1. MgAg3In3 (R-3): r2SCAN formation energy -0.09 eV/atom
2. Sc2Zn3Ga3 (Pmmm): r2SCAN formation energy -0.46 eV/atom
3. Ca$_{2}$FePdO$_{6}$ (#14): HSE06 formation energy -1.71 eV/atom
4. calcite-type scandium orthoborate (#167): r2SCAN formation energy -3.27 eV/atom
5. Li5InS4 (Pmmn): r2SCAN+rVV10 formation energy -1.32 eV/atom
6. TeSO5 (P-1): r2SCAN formation energy -1.21 eV/atom
7. inverse spinel magnesium thioindate (#74): r2SCAN formation energy -1.04 eV/atom
8. MnCo3Ga4 (P4/mmm): r2SCAN formation energy -0.18 eV/atom
9. ordered Mg$_{0.5}$Cd$_{0.5}$O (#33): HSEsol formation energy -1.90 eV/atom
10. Ba2LaNbO6 (C2/m): r2SCAN formation energy -3.30 eV/atom
11. Rb$_{3}$BS$_{3}$ (#14): r2SCAN formation energy -1.22 eV/atom
12. HfRuSi (#189): r2SCAN formation energy -0.98 eV/atom
13. tetragonal SrTiO3 (I4/mcm): r2SCAN+U formation energy -3.46 eV/atom; vs expt.: SrTiO3 (perovskite, Pm-3m): formation enthalpy -1653 kJ/mol (galvanic cell measurements)
14. Ru$_{4}$Al$_{3}$B$_{2}$ (#123): r2SCAN formation energy -0.64 eV/atom
15. InV$_{2}$O$_{5}$ (#63): r2SCAN formation energy -2.36 eV/atom
16. orthorhombic ZnSiN2 (Pna21): r2SCAN formation energy -0.97 eV/atom